compound; symmetry; case; method; remark; result; experimental value
rocksalt BaO; -; -; r2SCAN meta-GGA; -; "mass per unit volume 5.98 g/cm^3; cohesive energy per atom 5.20 eV per atom"; density 5.992 g/cm³ (cubic, single crystal, 298 K), cohesive energy 5.0837 eV per atom (0 K)
Si: the Si(001) surface with 1 Cl and 2 Ge added, structure c32b8b; -; -; PBEsol; -; energy relative to the starting structure -1.27 eV; -
LaPt2B; P6222; -; r2SCAN+rVV10; -; volume per atom 17.5 A^3/atom; volume 17.38 Å³/atom (diffraction)
(001)-oriented InOBr surface; Pmmn; -; band alignment in G0W0 (on r2SCAN's bands); -; "ionization energy (G0W0) 8.84 eV; electron affinity χ of the lowest-energy surface from G_0W_0 4.64 eV"; -
GaSb at +1.8% strain; -; -; DFT (PBEsol); -; energy relative to the constituent binaries 0.0 meV per atom; -
(112)-oriented YPaO4 surface; I41/amd; -; r2SCAN+rVV10; -; specific surface energy 1.16 J m-2; -
HgIBr; Pmmn; -; rev-vdW-DF2; -; magnetization M 0.00 Bohr magnetons per atom; -
LuPa9; P4/nmm; -; DFT (PBEsol); -; computed energy gap 0.00 eV; -
0.7 µm of Al3InP4, doped to 3e16 cm⁻³; -; -; DFT (PBEsol); -; energy relative to the constituent binaries 8.6 meV per atom; -
hR24-WB3; R-3m; (10-11) surface; r2SCAN meta-GGA; -; work function Φ 6.00 eV; -
GeNbS; P4/nmm; -; r2SCAN+rVV10; -; magnetization M 0.00 Bohr magnetons per atom; -
GaIn[Co(CN)6]2 strained by +1%; -; -; PBE-D3; -; "volumetric mass density 1.89 g/cm^3; maximum diameter of a sphere that can be included 3.77 Å"; -
NV⁻ in 3C-SiC at (+1.45, +1.45, −1.1)% strain; -; -; ΔSCF r2SCAN; -; zero-phonon line (ZPL) 0.8449 eV; -
ZrVSb; P4/nmm; (112) surface; r2SCAN+rVV10; -; specific surface energy 1.71 J m-2; -
BaY2NiO5; P4/mbm; NSP calculation; r2SCAN meta-GGA; -; computed Eg (direct) 2.15 eV; BaY2NiO5 (Immm): band gap 2.3 eV (photoemission and inverse photoemission)
B-doped diamond (C) grown at 1700 °C with a dopant concentration of 10^18.5 cm⁻³; -; -; r2SCAN; an upper limit; log10 of the compensating charge density in e/cm³ 12; -